Simulation summary

## MgZn2O3 in Cmc21, -0.8% uniaxial strain along [010]
HSE06@PBE results
computed smallest direct gap: 3.097 eV
observed: MgZn2O3 (alloy, P63mc): band gap = 3.99 eV (film, optical transmission)

## TiPtSi in No. 62, -1.5% (001) biaxial strain
PBEsol results
lowest optical phonon at the zone centre (negative if imaginary): 83.53 cm⁻¹